Ga3AlBAs5 in Cm, Fe substituting for Ga (site 2 of 3), 1 in 15 by hybrid DFT (HSE06) (remark: doubtful: it includes the strain energy of another functional's geometry) => substitution energy 1.37 eV
TlCa2NaI6 in Amm2, no. 38, I-site Te (site 1 of 4), 1/18 substitution by DFT (r2SCAN) => lattice constant a 11.62 Å, lattice constant b 4.498 Å, lattice constant c 14.93 Å, mean distance from the doped site to its 4 nearest neighbours 3.270 Å, change in volume per atom -0.211 %
ordered Hf0.875Ti0.125C in P4/mmm, no. 123, C-site P (site 1 of 4), 1/16 substitution by r2SCAN+SOC (remark: doubtful: it includes the strain energy of another functional's geometry) => substitution energy 0.79 eV
Ag5Pd2La4 in P2/m, no. 10, (100) face, 7.4 Å thick layer by r2SCAN+SOC (remark: doubtful: it includes the strain energy of another functional's geometry) => surface energy 1.07 J/m²
CoAu2CuSn4 in P3m1, neutral Sn vacancy (next to 3 Au and 3 Cu), 32-atom cell by DFT (PBEsol) => density of states within about 0.4 eV of the Fermi level 0.544 states/eV per atom
Sr3Ca3HfO8 in C2/m by TASK => mean electron mass 0.73 electron masses
Ge4SiC in I-4m2, no. 119, Ge-site Sb (next to 2 C and 2 Ge), 1/20 substitution by OFR2 => density of states within about 0.4 eV of the Fermi level 0.140 states/eV per atom
AlAg in Fmm2, no. 42, Ag-site Cu (site 2 of 4), 1/12 substitution by HISS => density of states within about 0.4 eV of the Fermi level 0.296 states/eV per atom
A15 PtV3, Pt-site Ga, 1/8 substitution by rev-vdW-DF2 (remark: doubtful: it includes the strain energy of another functional's geometry) => substitution energy 0.71 eV
Al4PdIr2La in R-3m, no. 166 by DFT (r2SCAN) => volume 17.6 Å³ per atom
9R-RuBaO3, Ru-site Nb (site 1 of 2), 1/6 substitution by HSE12 => density of states within about 0.4 eV of the Fermi level 0.236 states/eV per atom
Hf3In4O12 in P1, no. 1 by DFT (r2SCAN) => energy of formation -2.80 eV per atom
CaMg3 in P63/mmc, (0001) surface, 10.6 Å film by DFT (r2SCAN) => work function 3.61 eV
orthorhombic AgCNS, S-site Te, 1/8 substitution by hybrid DFT (HSE06) => computed widest gap near the Fermi level 3.196 eV, computed gap between filled and empty levels 3.196 eV [expt.: AgCNS (C2/c): band gap 3.4 eV (powder, nanostructure, diffuse reflectance)]
SbAsTe3 in Pnma by rVV10 => computed band gap 0.36 eV
CuNiScMg in F-43m, no. 216 by hybrid DFT (HSE06) => density of states within about 0.4 eV of the Fermi level 0.523 states/eV per atom
SnPt2 in I4/mmm, no. 139, Pt-site Ni, 1/16 substitution by DFT (r2SCAN) => density of states within about 0.4 eV of the Fermi level 0.356 states/eV per atom
Y6ZnSe5 in C2/m, (010) surface, 12.1 Å film by DFT (r2SCAN) => surface energy 0.92 J/m²
Ru2WTi3, (110)-oriented slab, thickness ≈ 9 Å, Ir substituted for the outermost Ru by PBEsol+DMFT => largest lasting moment of a d shell in the paramagnet 0.121 μB, largest instantaneous moment of a d shell 1.589 μB, mass enhancement of the quasiparticles 1.090
Ba3InSe4Cl in I4/mcm, neutral Li interstitial, 36-atom cell, from the pure elements by BLYP (remark: doubtful: it includes the strain energy of another functional's geometry) => defect formation energy 0.58 eV
LaNi2BiSb in P4/nmm, (100) surface, 4.5 Å film by DFT (PBEsol) => surface energy 0.79 J/m²
Pt2YMg, (110)-oriented slab, thickness ≈ 7 Å, Cd substituted for the outermost Mg by LDA (VWN) => density of states within about 0.2 eV of the Fermi level 0.277 states/eV per atom
Mo5W4 in I4/mmm, no. 139, (110) face, 20.0 Å thick layer by hybrid DFT (HSE06) => work function 4.66 eV
TlAt in Fm-3m by DFT (PBEsol) => volume 42.4 Å³ per atom